Compound, Space group, Case, Functional, Calculated band gap [eV], experimental value
inverse spinel magnesium orthostannate, Imma, -, HSE, 4.5, -
Ag2Au4Ga3Al3O12, C2/m, -, HSE, 1.8, -
CuCd2InSe4, I-42m, -, DD-r2SCANH with spin-orbit coupling, 0.9, "CuCd2InSe4 (alloy, F-43m): band gap = 1.05 eV"
SrCaTiO4, Pbcm, -, HSE, 3.6, -
Sr2B2N3I, P21, -, HSE, 3.0, -
Cu3Cd2Zn2Al3Te8Se2, P1, -, DD-r2SCANH with spin-orbit coupling, 2.0, -
Li2S2O7, Pnma, -, r²SCAN, 6.6, -
Ba3Si, Cmcm, treated as non-magnetic, r2SCAN+rVV10, 0.0, -
Nb3Co3CuInSn2, Imm2, -, HSE, 0.8, -
CsSeS, P-1, -, DFT-LDA, 0.6, -
GdCuCd7Zn7Te8Se8, Cm, -, HSE, 1.6, -
Hf6Ge7Se7, I4/mmm, -, r²SCAN, 0.0, -
Cs2Ca4SiAs2, P-3m1, -, r²SCAN, 1.0, -
Os3As2S4, P21/c, -, HSE, 1.4, -
HfSn3O8, Pmn21, -, r²SCAN, 2.1, -
Cd2TiGeO6, P21/c, -, HSE, 3.6, -
ZnP2, Pna21, -, HSE, 2.1, "ZnP2 (β): band gap = 1.6 eV (single crystal, direct, forbidden transition, E perpendicular to c, optical absorption)"
Li2MgSiTe4, I-4, -, HSE, 2.6, -
BaSrNiCu2, Cmcm, -, r²SCAN, 0.0, -
NaGdZn6V16O48, P1, -, r2SCANh, 3.7, -
MgZnSi2O6, R3, -, r²SCAN, 5.5, -
SbAs3O6, P4332, -, HSE, 5.0, -
Cd19Te15Se4, P3, -, HSE, 1.3, -
InSbO2F4, P21/c, -, HSE, 3.6, -